## trigonal MgHg3Zn2Te6 in P3m1
PET-OMat-S (machine-learned potential) results
enthalpy of formation: -0.4 eV per atom

## WSSe, 2D slab
PET-OMat-S+D3(BJ) (machine-learned potential) results
enthalpy of formation: -0.4 eV per atom

## tetragonal LaGdB8C4 in I4/mmm
PET-OMat-S (machine-learned potential) results
enthalpy of formation: 0.0 eV per atom

## SnGeSe4, 2D slab
SCAN results
remark: doubtful: it includes the strain energy of another functional's geometry
enthalpy of formation: -0.2 eV per atom

## Ga2AlAsSb2 in P3m1
DFT (PBE) results
enthalpy of formation: -0.2 eV per atom

## orthorhombic TaNF in Cmmm
DFT (PBE) results
remark: doubtful: it includes the strain energy of another functional's geometry
enthalpy of formation: -1.6 eV per atom

## monoclinic BiSbSeTe2 in C2/m
r2SCAN+D3(BJ) results
enthalpy of formation: -0.3 eV per atom

## tetragonal Fe2Ni in I4/mmm
r2SCAN meta-GGA results
remark: doubtful: it includes the strain energy of another functional's geometry
enthalpy of formation: 0.0 eV per atom

## rhombohedral Hf5CN4 in R-3m
DFT (PBEsol) results
enthalpy of formation: -1.8 eV per atom

## Li2Mg4PtNi in R-3m
DFT (PBE) results
enthalpy of formation: -0.4 eV per atom

## TiSiC2 in P3m1
DFT (PBE) results
enthalpy of formation: -0.2 eV per atom

## orthorhombic BAl3As4 in Amm2
DFT (PBEsol) results
enthalpy of formation: -0.2 eV per atom

## YBCO (YBa2Cu3O7)
DFT (PBEsol) results
enthalpy of formation: -1.9 eV per atom
observed: formation enthalpy = -2660 kJ/mol (solution calorimetry)

## hexagonal RhCo in P-6m2
PW91 results
remark: doubtful: it includes the strain energy of another functional's geometry
enthalpy of formation: 0.1 eV per atom

## trigonal WReSeTe3 in P3m1
vdW-DF results
remark: doubtful: it includes the strain energy of another functional's geometry
enthalpy of formation: 0.3 eV per atom

## Sr3ScNbO7 in I4mm
SevenNet-l3i5 (machine-learned potential) results
enthalpy of formation: -3.0 eV per atom

## TiCoNiAl in Pmmm
revPBE results
enthalpy of formation: -0.5 eV per atom

## trigonal InGaSb2 in P3m1
DFT-LDA results
enthalpy of formation: -0.1 eV per atom

## monoclinic InSbSeTe2 in P2_1/m
SCAN results
remark: doubtful: it includes the strain energy of another functional's geometry
enthalpy of formation: -0.3 eV per atom

## trigonal BaCa2Sb2 in P-3m1
PET-OMat-S (machine-learned potential) results
enthalpy of formation: -1.0 eV per atom

## rhombohedral Lu4Ti3O12 in R-3
DFT (PBEsol) results
enthalpy of formation: -3.4 eV per atom

## cubic Li2CuSb in Fm-3m
DFT (PBEsol) results
enthalpy of formation: -0.3 eV per atom

## rhombohedral Pb2SnHfO6 in R3m
SevenNet-l3i5 (machine-learned potential) results
enthalpy of formation: -2.0 eV per atom

## trigonal TiSn2S3Se3 in P3m1
DFT-LDA results
enthalpy of formation: -0.7 eV per atom

## tetragonal Mn6RuPtN2 in P4/mmm
r2SCAN meta-GGA results
remark: doubtful: it includes the strain energy of another functional's geometry
enthalpy of formation: -0.3 eV per atom

## orthorhombic Lu2Sc2InGa2N7 in Imm2
r2SCAN meta-GGA results
enthalpy of formation: -1.2 eV per atom

## monoclinic In6N5P in Cm
SevenNet-0 (machine-learned potential) results
enthalpy of formation: 0.1 eV per atom

## cubic Ba2BiTaSe6 in Fm-3m
MACE-MPA-0 (machine-learned potential) results
enthalpy of formation: -1.0 eV per atom

## Sr2HfSnO6 in C2/m
DFT-LDA results
enthalpy of formation: -3.4 eV per atom

## hexagonal Zr3Si3Sb8 in P-6
DFT (PBEsol) results
enthalpy of formation: 0.0 eV per atom

## TiZrS2Se2 in P3m1
PET-OMat-S+D3(BJ) (machine-learned potential) results
enthalpy of formation: -1.4 eV per atom

## monoclinic Ta4VC5 in C2/m
DFT (PBEsol) results
remark: doubtful: it includes the strain energy of another functional's geometry
enthalpy of formation: -0.6 eV per atom